PET-OMat-S (machine-learned potential) gives B3AlSb4 [Amm2, No. 38] a volume per atom of 21.3 Å³/atom.
rVV10 predicts that OsO2F4 [P6_1, No. 169] has a volume per atom of 13.5 Å³/atom.
DFT (PBEsol) predicts that Sn2LaKO6 [P4/mmm, No. 123] has a volume per atom of 13.4 Å³/atom.
rev-vdW-DF2 predicts that SnAl2MgO6 [P-3m1, No. 164] has a volume per atom of 11.3 Å³/atom.
HSE12s gives ZnCuNiSr [R3m, No. 160] a volume per atom of 20.5 Å³/atom.
SevenNet-l3i5 (machine-learned potential) gives Al4Ni5Co3 [P3m1, No. 156] a volume per atom of 11.6 Å³/atom.
DFT (PBEsol) gives Al5Cu2 [I4/mmm, No. 139] (-2.25% biaxial strain in the (100) plane) a volume per atom of 14.4 Å³/atom.
r2SCAN meta-GGA predicts that Al2Li2SeS3 [P1, No. 1] has a volume per atom of 20.5 Å³/atom.
r2SCAN meta-GGA gives Cd8S3Se4Te [P4/mmm, No. 123] a volume per atom of 22.8 Å³/atom.
DFT (PBEsol) gives CuMoO4 [Cmmm, No. 65] (remark: doubtful) a volume per atom of 11.1 Å³/atom. Measurements on CuMoO4 (P-1) find a volume of 11.13 Å³/atom (diffraction).
DFT (PBEsol) predicts that AlInV4C2 [P-6m2, No. 187] (at 3 GPa) has a volume per atom of 12.2 Å³/atom.
DFT (PBEsol) gives Mg7S2Te5 [R3m, No. 160] a volume per atom of 30.0 Å³/atom.
DFT (PBEsol) gives ZnAu3Sc4 [P4/mmm, No. 123] a volume per atom of 18.6 Å³/atom.
r2SCAN meta-GGA gives SnHg2GeSb3P [P1, No. 1] a volume per atom of 30.6 Å³/atom.
r2SCAN meta-GGA gives Co2Lu2Y2Mg3 [P2/m, No. 10] a volume per atom of 23.1 Å³/atom.
r2SCAN meta-GGA gives Sc2OS2 [P4/nmm, No. 129] a volume per atom of 17.3 Å³/atom.
PBEsol+D3(BJ) predicts that C4H5N3O2 [P1, No. 1] has a volume per atom of 9.2 Å³/atom. Experiment gives C4H5N3O2 (P1) a volume of 9.69 Å³/atom (105 K, diffraction).
PET-OMat-S (machine-learned potential) gives SnPdMgLi [F-43m, No. 216] a volume per atom of 17.2 Å³/atom. Experiment gives SnPdMgLi (F-43m) a volume of 16.54 Å³/atom (diffraction).
DFT (PBEsol) gives AlCdCsP2 [C2/m, No. 12] a volume per atom of 27.6 Å³/atom.
r2SCAN meta-GGA predicts that ZnGeAs2 [Pmm2] has a volume per atom of 22.5 Å³/atom. As measured, ZnGeAs2 (I-42d) has a volume of 22.40 Å³/atom (diffraction).
r2SCAN meta-GGA gives PtS [P4_2/m, No. 84] (-2% biaxial strain in the (100) plane) a volume per atom of 16.9 Å³/atom. As measured, unstrained PtS (P42/mmc) has a volume of 18.36 Å³/atom (diffraction).
PET-MAD-S 1.6 (machine-learned potential) gives CdSiN2 [I-42d, No. 122] a volume per atom of 11.8 Å³/atom.
PET-MAD-S 1.6 (machine-learned potential) gives MoNb2HfC4 [C2/m, No. 12] (-1.5% uniaxial strain along [001]) a volume per atom of 11.2 Å³/atom.
optPBE-vdW predicts that EuMg2AgSi [I4mm] has a volume per atom of 22.9 Å³/atom.